{"compound": "K2SnO3", "space_group": "Pnma", "system": "+4.5% biaxial strain in the (100) plane", "method": "DFT-PBEsol", "distance from potassium to the furthest atom in its first coordination sphere [Å]": 3.197, "out-of-plane strain normal to (100) [%]": -1.422}
{"compound": "tritin tetranitride", "space_group": "I-43d", "method": "MACE-MPA-0 (machine-learned potential)", "volume per atom [Å³/atom]": 15.5}
{"compound": "Sn2CN4", "space_group": "Aea2", "method": "DFT-PBE", "remark": "doubtful: it includes the strain energy of another functional's geometry", "ΔH_f [eV/atom]": 0.45}
{"compound": "ordered Hf0.5Ti0.5S2", "space_group": "P21/m", "method": "DFT-r2SCAN", "remark": "doubtful", "m_e* [m0]": 0.51}
{"compound": "Mg2AsCl", "space_group": "R3m", "system": "at 2 GPa", "method": "DFT-PBE", "volume per atom [Å³/atom]": 25.3}
{"compound": "Sr2LaIrO6", "space_group": "R-3", "method": "MACE-MPA-0 (machine-learned potential)", "min. optical phonon freq. at Γ (imag. as negative) [cm-1]": 79.51}
{"compound": "NiHI", "space_group": "P63/mmc", "system": "-1.5% strain applied along the [0001] axis", "method": "DFT-PBE", "remark": "doubtful", "density of states N(E) averaged over approximately E_F ± 0.2 eV [states/eV per atom]": 0.468}
{"compound": "rocksalt lithium hydride", "method": "DFT-PBE", "remark": "without LO-TO splitting", "ω_max(Γ) [cm-1]": 590, "measured": "highest zone-centre phonon = 592.4 cm⁻¹"}
{"compound": "ordered Sn0.5Si0.5O2", "space_group": "Pmn21", "system": "biaxially strained by +2.4% in the (001) plane, cell otherwise fixed", "method": "DFT-PBE", "average nearest-neighbor distance ⟨d_NN⟩ [Å]": 1.894, "shortest bond length from Si to its first coordination sphere [Å]": 1.792, "distance from silicon to the furthest atom in its first coordination sphere [Å]": 1.964}
{"compound": "Pb3HgSnS5", "space_group": "I4mm", "system": "at 2 GPa", "method": "vdW-DF-cx", "volume per atom [Å³/atom]": 24.3}
{"compound": "Na3V6N11", "space_group": "P4bm", "system": "+2.4% biaxial strain in the (100) plane", "method": "DFT-PBEsol", "m_e* [m0]": 1.52}
{"compound": "α-quartz silicon(IV) oxide", "space_group": "P3221", "system": "-3.6% uniaxial deformation along [0001], cell otherwise fixed", "method": "SevenNet-l3i5+D3(BJ) (machine-learned potential)", "strain energy per atom [meV per atom]": 5.763, "uniaxial stress (tension positive) [GPa]": -4.231}
{"compound": "ordered Hf0.5Zr0.5O2", "space_group": "P21/c", "method": "DFT-PBE", "computed band gap [eV]": 3.84}
{"compound": "PdTaNbSe6", "system": "sheet, biaxial strain ε_∥ = +2.4%", "method": "DFT-PBE", "density of states N(E) averaged over approximately E_F ± 0.2 eV [states/eV per atom]": 0.154, "strain energy per atom [meV per atom]": 11.95, "mean normal membrane stress (tension positive) [N/m]": 2.024}
{"compound": "sodium bismuth disulfide", "space_group": "R-3m", "system": "+2.25% equibiaxial strain in (0001)", "method": "DFT-PBEsol", "strain energy per atom [meV per atom]": 6.502, "mean in-plane normal stress in the tension-positive convention [GPa]": 2.025}
{"compound": "RuCuAl12", "space_group": "Amm2", "system": "at 2.5 GPa", "method": "DFT-r2SCAN", "volume per atom [Å³/atom]": 15.2}
{"compound": "ordered Ga0.5Al0.5N", "space_group": "Cm", "method": "DFT-PBE", "m_e* [m0]": 0.23}
{"compound": "HfTaN2", "space_group": "P-6m2", "system": "+1% strain applied along the [0001] axis", "method": "DFT-PBE", "volume per atom [Å³/atom]": 11.1}
{"compound": "fcc columbium", "method": "DFT-PBEsol", "remark": "doubtful: the cell is unstable against strain in DFT", "C11 [GPa]": -24.91, "C12 [GPa]": 276.6, "C44 [GPa]": -61.70}
{"compound": "TaMoSe2Te2", "space_group": "P3m1", "system": "+0.8% biaxial strain in the (0001) plane", "method": "WC", "density of states N(E) averaged over approximately E_F ± 0.2 eV [states/eV per atom]": 0.510}
{"compound": "ZnCl2", "space_group": "R-3m", "method": "PBE+D3(BJ)", "remark": "without LO-TO splitting", "ω_max(Γ) [cm-1]": 253}
{"compound": "InAlO3", "space_group": "P63/mmc", "system": "+0.75% equibiaxial strain in (0001)", "method": "LAK", "m_e* [m0]": 0.29}
{"compound": "GeSb2Se2Te2", "system": "sheet, -1.5% biaxial strain in its plane", "method": "TPSS", "remark": "doubtful", "electron affinity [eV]": 5.08}
{"compound": "Cd2AsCl", "space_group": "P3m1", "method": "PW91", "remark": "doubtful", "C11 [GPa]": 46.39, "C12 [GPa]": 46.31, "C13 [GPa]": 13.98, "C33 [GPa]": 28.86, "C44 [GPa]": 5.46}
{"compound": "CsScMn2F10", "space_group": "Pmma", "method": "DFT-r2SCAN", "maximum local spin moment [μB]": 3.880}
{"compound": "InLi7O4", "space_group": "Pmmm", "method": "DFT-PBE", "volume per atom [Å³/atom]": 11.6}
{"compound": "ordered K0.5Li0.5TaO3", "space_group": "R3", "method": "mBJ", "remark": "doubtful", "orientationally averaged effective hole mass (harmonic average) [m0]": 2.247}
{"compound": "InP", "space_group": "P63/mmc", "method": "PET-OMat-S (machine-learned potential)", "volume per atom [Å³/atom]": 21.6, "measured": "InP (F-43m): volume = 25.41 Å³/atom (diffraction)"}
{"compound": "ordered W0.5Mo0.5S0.5Se1.5", "space_group": "P3m1", "system": "-2.25% equibiaxial strain in (0001)", "method": "PBE+D3(BJ)", "out-of-plane strain normal to (0001) [%]": 0.879}
{"compound": "CSi3", "space_group": "P-4m2", "method": "DFT-PBEsol", "density [g/cc]": 2.731, "average nearest-neighbor distance ⟨d_NN⟩ [Å]": 2.055, "lattice constant a [Å]": 3.417, "c [Å]": 5.013, "mean bond length between the C site and its 4 nearest neighbours [Å]": 1.981}
{"compound": "ordered Mg0.5Hg0.5O", "space_group": "P3m1", "method": "DFT-PBEsol", "density [g/cc]": 7.407, "average nearest-neighbor distance ⟨d_NN⟩ [Å]": 2.029, "lattice constant a [Å]": 3.373, "c [Å]": 5.844, "mean bond length between the Hg site and its 4 nearest neighbours [Å]": 2.247}
{"compound": "Te", "space_group": "Pm-3m", "system": "+1.5% biaxial strain in the (110) plane, other dimensions held", "method": "DFT-PBEsol", "average nearest-neighbor distance ⟨d_NN⟩ [Å]": 3.175, "shortest bond length from Te to its first coordination sphere [Å]": 3.175, "distance from tellurium to the furthest atom in its first coordination sphere [Å]": 3.199}